Formula	Space group	Case	Functional	Remark	Work function [eV]	experimental value
Ag	-	(0001) film, about 14 Å thick	PBE+rVV10L	-	4.51	-
tetragonal AuInSn₂	P4/mmm, no. 123	(110) slab, 7.3 Å thick	PBE	-	4.18	-
orthorhombic platinum silicide	-	(001) slab, 9.0 Å thick	PBE	-	4.81	PtSi (Pnma): work function 5.4 eV (approximate mid-value of reported values)
Pd2Ni5	C2/m	(100) surface, 4.0 Å film	PBEsol	-	4.93	-
FeB-type titanium monosilicide	-	(001) slab, 10.0 Å thick	WC	-	4.11	-
LiZn	-	film with its surfaces parallel to the (001) planes, t ≈ 7 Å, outermost Li atoms replaced with Ag	LDA	-	4.43	-
rhombohedral TaCu	R3̄m, no. 166	(101̄0) slab, 5.6 Å thick	PBEsol	-	4.52	-
trigonal PdTeSe	P3m1, no. 156	(112̄0) slab, 5.9 Å thick	r²SCAN	-	5.13	-
rock-salt zirconium nitride	Fm3̄m, no. 225	(001) slab, 11.5 Å thick	rSCAN	-	2.30	ZrN (Fm-3m): work function 3.9 eV
tetragonal Sr₂AgO₄	I4/mmm, no. 139	(001) slab, 18.7 Å thick	AM05	-	3.79	-
monoclinic Zr₂S₂SeTe	Pm, no. 6	freestanding sheet, layer count 3	LDA	-	5.25	-
orthorhombic dicobalt carbide	Pnnm, no. 58	(100) slab, 6.5 Å thick	r²SCAN	doubtful	4.46	-
hexagonal niobium diboride	-	(112̄0) slab, 10.8 Å thick	LDA	-	5.08	NbB2 (P6/mmm): work function 3.65 eV (probably effective work function, thermionic emission)
Zr₂PdZn	-	film with its surfaces parallel to the (110) planes, t ≈ 10 Å, outermost Pd atoms replaced with Pt	PBEsol	-	4.35	-
orthorhombic MoFe₂B₄	Immm, no. 71	(001) slab, 18.8 Å thick	r²SCAN	doubtful	4.36	-
WCrN2	I4mm	(110) surface, 5.9 Å film	LDA	doubtful	4.37	-
PdCoO₂ delafossite	-	(112̄0) slab, 5.6 Å thick	PBE	-	4.57	PdCoO2 (R-3m): work function 7.8 eV (single crystal, (0001) face, scanning tunnelling microscopy)
tetragonal yttrium oxytelluride	I4/mmm, no. 139	(100) slab, 9.7 Å thick	r²SCAN	-	3.42	-
Sn₂GeTe₅Se	-	freestanding sheet	HSE06+D3(BJ)	doubtful: this k-mesh is coarse for a metal	5.24	-
orthorhombic HfZr₅Au₂Ag	Fmm2, no. 42	(100) slab, 4.6 Å thick	r²SCAN	-	3.75	-
tetragonal BaAgNiP₂	I4̄m2, no. 119	(100) slab, 8.2 Å thick	PBEsol	-	3.89	-
TiSnS4	P2/m	sheet, 3 layers	LDA	-	6.51	-
hexagonal MgYTl	P6̄2m, no. 189	(101̄0) slab, 13.1 Å thick	PBE	-	3.42	-
tetragonal IrNiCuAl₃	P4mm, no. 99	(110) slab, 6.3 Å thick	r²SCAN	-	4.86	-